DFT results

La2YAlO6 [R-3]
functional: OFR2
calculated energy gap: 4.42 eV

Al4NP3 [Amm2], at 4 GPa
functional: GFN1-xTB (tight binding)
atomic volume: 18.4 Å3/atom

LiO [C2/m]
functional: hybrid DFT (HSE06)
calculated energy gap: 4.93 eV
measured: LiO (P63/mmc): optical gap = 3.0 eV (powder, 295 K, UV/Vis diffuse reflectance)

BaIn2Te4 [P4/nbm]
functional: r2SCAN+D3(BJ)-ATM
heat of formation: -0.97 eV atom⁻¹

Al5N2P3 [R3m]
functional: PET-MAD-S 1.6+D3(BJ) (machine-learned potential)
elastic stiffness constant C44: 56.29 GPa
Poisson's ratio (Voigt–Reuss–Hill average): 0.270
empirical Vickers hardness estimate: 9.115 GPa
polycrystalline longitudinal sound velocity: 8.458 km/s
transverse wave speed c_T in a polycrystalline solid: 4.745 km/s
Debye temperature derived from elastic moduli: 625.9 K

Zr4AuCu [Cmmm]
functional: vdW-DF3-opt2
N(E) within ~0.2 eV of E_F: 0.655 states/eV per atom

InGa3P3As [R3m], -0.5% biaxial strain in the (0001) plane
functional: hybrid DFT (HSE06)
calculated minimum direct energy gap: 1.174 eV
strain energy per atom: 0.605 meV/atom
half-trace of the in-plane stress tensor (compression negative): -0.876 GPa

InAl2P2Sb [Imm2]
functional: DFT (r2SCAN)
average electron effective mass: 0.34 m0